DFT (LDA) predicts that SeOF2 [P21/m] (remark: doubtful: it relaxed to a cell whose proportions differ from the given one's by over 8%) has a compression modulus of 24 GPa. DFT (PBEsol) gives In$_{5}$RhHf [P4/mmm, no. 123] a density of electronic states g(E) within roughly 0.2 eV on either side of the Fermi level of 0.415 states/eV per atom, a G$_{VRH}$ of 35.52 GPa, an E$_{VRH}$ of 94.75 GPa, a C$_{11}$ of 150.5 GPa, a C$_{12}$ of 51.95 GPa and a C$_{13}$ of 75.88 GPa. DFT (r2SCAN) gives Pt$_{9}$MnHf$_{2}$ [P4/mmm, no. 123] (opposite spins on successive (001) layers) a calculated band-gap energy of 0.00 eV. SevenNet-l3i5 (machine-learned potential) predicts that Co$_{2}$FeTi$_{2}$ [Immm, no. 71] (+2% uniaxial deformation along [001]) has an average volume per atom of 13.7 Å^3/atom. DFT (PBEsol) gives Pt$_{2}$AgCo$_{3}$Sb$_{6}$ [R$\bar{3}$, no. 148] a calculated band-gap energy of 0.00 eV. DFT (LDA) gives Nb4Ag [I4/m] a calculated band-gap energy of 0.00 eV. DFT (r2SCAN) predicts that Zn$_{2}$Ni$_{2}$NbTi [P$\bar{3}$m1, no. 164] (biaxially strained by -1.5% in the (0001) plane) has an average volume per atom of 13.1 Å^3/atom. DFT (r2SCAN) gives monoclinic InSeO₃Cl [P2₁/m] (remark: doubtful) a hole conductivity effective mass (directional harmonic mean) of 4.305 m_e. DFT (r2SCAN) predicts that Cs$_{2}$Se$_{5}$ [C2/m, no. 12] has an average volume per atom of 35.1 Å^3/atom. vdW-DF2 predicts that ZnSnEu$_{3}$Te$_{5}$ [R3m, no. 160] has a net spin moment of 2.10 Bohr magnetons per atom. DFT (r2SCAN) gives InCuAu$_{4}$ [F$\bar{4}$3m, no. 216] a ΔH$_{f}$ of 0.11 eV/atom. PET-OMAD-S (machine-learned potential) gives ordered Mg$_{0.25}$Zn$_{0.75}$Te$_{0.25}$Se$_{0.75}$ [Cm, no. 8] a G$_{VRH}$ of 21.05 GPa, an E$_{VRH}$ of 55.76 GPa, a VRH Poisson's ratio of 0.324, a polycrystalline longitudinal elastic wave velocity v$_{l}$ of 4.062 km/s, a speed of sound (shear waves, polycrystal) of 2.071 km/s and a Debye temperature (elastic) of 237.1 K. TPSSh predicts that ordered Mg$_{1.5}$Zn$_{0.5}$PbS$_{2}$Se [P1, no. 1] has a calculated E$_{g}$^dir of 2.702 eV. hybrid DFT (HSE06) gives In$_{8}$W [I4/mmm, no. 139] a density of electronic states g(E) within roughly 0.2 eV on either side of the Fermi level of 0.547 states/eV per atom. rVV10 gives TaYS$_{4}$ [P2/m, no. 10] a lowest ω$_{opt}$(Γ) (< 0 if imaginary) of -130.7 1/cm. SevenNet-l3i5+D3(BJ) (machine-learned potential) gives SiSe$_{2}$ [Ibam, no. 72] (-0.75% uniaxial deformation along [100]) an average volume per atom of 26.4 Å^3/atom. In the lab, unstrained SiSe2 (Ibam) shows a volume of 28.25 Å³/atom (diffraction).